Calculated properties

At the WC level, the (11-20) facet of Zn2BeS2Se [P3m1, trigonal] (film 3.7 angstroms in thickness) shows a VBM depth below vacuum of 6.26 eV.
According to LAK, an atomically thin sheet of GeBiSbTe4 [R3m, rhombohedral] (1L) (remark: doubtful) has a VBM depth below vacuum of 4.73 eV.
At the DFT-HSE06 level, the (110) surface of AlSb [F-43m] (8.7 Å film) shows a VBM depth below vacuum of 5.31 eV. Experiment gives the (110) surface of AlSb (F-43m) an ionisation energy of 5.22 eV ((110) face).
At the DFT-PBEsol level, the (11-20) surface of HfOTe [P3m1] (5.3 Å film) shows a VBM depth below vacuum of 5.29 eV.
According to DFT-PBE, the (11-20) facet of Sn2CGe [R3m, rhombohedral] (film 7.8 angstroms in thickness) has a VBM depth below vacuum of 4.22 eV.
At the PBE+D3(BJ) level, an atomically thin sheet of Bi4Sb2Te9 [C2/m, monoclinic] (2 ML) shows a VBM depth below vacuum of 4.86 eV.
At the DFT-PBEsol level, the (010) facet of Bi3Al2Ga [Imm2, orthorhombic] (film 13.5 angstroms in thickness) shows a VBM depth below vacuum of 4.26 eV.
At the rSCAN level, the (001) facet of orthorhombic BaI2 [Pnma, orthorhombic] (film 21.7 angstroms in thickness) shows a VBM depth below vacuum of 6.12 eV.
At the DFT-r2SCAN level, the (110) facet of zinc blende SnC (8.9 Å film with H-terminated surfaces) shows a VBM depth below vacuum of 4.66 eV.
At the PBE0@PBE level, the (11-20) facet of AlGaAsSb [R3m, rhombohedral] (film 8.3 angstroms in thickness) shows a VBM depth below vacuum of 5.53 eV.
According to r2SCAN+rVV10, a film, in (11-20) orientation, of Zn3Hg2S5 (about 8 Å thick, orientation given in the ordered crystal's axes, with tellurium in place of the outermost sulfur) has a VBM depth below vacuum of 5.76 eV.
According to rev-vdW-DF2, the (100) facet of CdBaSbF [P4/nmm, tetragonal] (film 7.0 angstroms in thickness) has a VBM depth below vacuum of 3.42 eV.
According to DFT-r2SCAN, the (11-20) facet of Cd2MgO3 [P3m1, trigonal] (film 7.0 angstroms in thickness) has a VBM depth below vacuum of 5.74 eV.
According to WC, the (11-20) facet of CSi7 [P3m1, trigonal] (film 7.3 angstroms in thickness) has a VBM depth below vacuum of 4.83 eV.
According to DFT-r2SCAN, the (110) facet of chalcopyrite InCuS2 (film 9.9 angstroms in thickness) has a VBM depth below vacuum of 5.22 eV. Experiment gives InCuS2 (I-42d) an ionisation energy of 5.05 eV.
At the DFT-r2SCAN level, a sheet of CaBr2 shows a VBM depth below vacuum of 8.00 eV.
According to DFT-PBEsol, the (11-20) facet of BiBaLi [P-6m2, hexagonal] (film 12.1 angstroms in thickness) has a VBM depth below vacuum of 2.99 eV.
At the HSE06@PBE level, the (110) facet of chalcopyrite GaLiSe2 (film 4.2 angstroms in thickness) shows a VBM depth below vacuum of 6.67 eV.
At the DFT-PBEsol level, the (10-11) facet of Rb2CO3 [P63/mcm, hexagonal] (film 4.1 angstroms in thickness) shows a VBM depth below vacuum of 3.54 eV.
According to DFT-PBEsol, the (11-20) facet of In4NP2As [R3m, rhombohedral] (film 6.1 angstroms in thickness) has a VBM depth below vacuum of 5.05 eV.
According to DFT-HSE06, an atomically thin sheet of W3Se4S2 has a VBM depth below vacuum of 5.67 eV.
At the WC level, the (11-20) facet of BaS [P63/mmc, hexagonal] (film 8.7 angstroms in thickness) shows a VBM depth below vacuum of 3.77 eV. In the lab, BaS (cubic, Fm-3m) shows an ionisation energy of 4.9 eV (298 K, photoelectric threshold).
According to DFT-PBEsol, the (11-20) facet of Ga2In3P3As2 [R3m, rhombohedral] (film 6.1 angstroms in thickness) has a VBM depth below vacuum of 5.14 eV.
At the DFT-PBEsol level, the (110) surface of ZnTe [F-43m] (4.4 Å film) shows a VBM depth below vacuum of 5.42 eV. Experimentally, it has an ionisation energy of 5.76 eV ((110) face).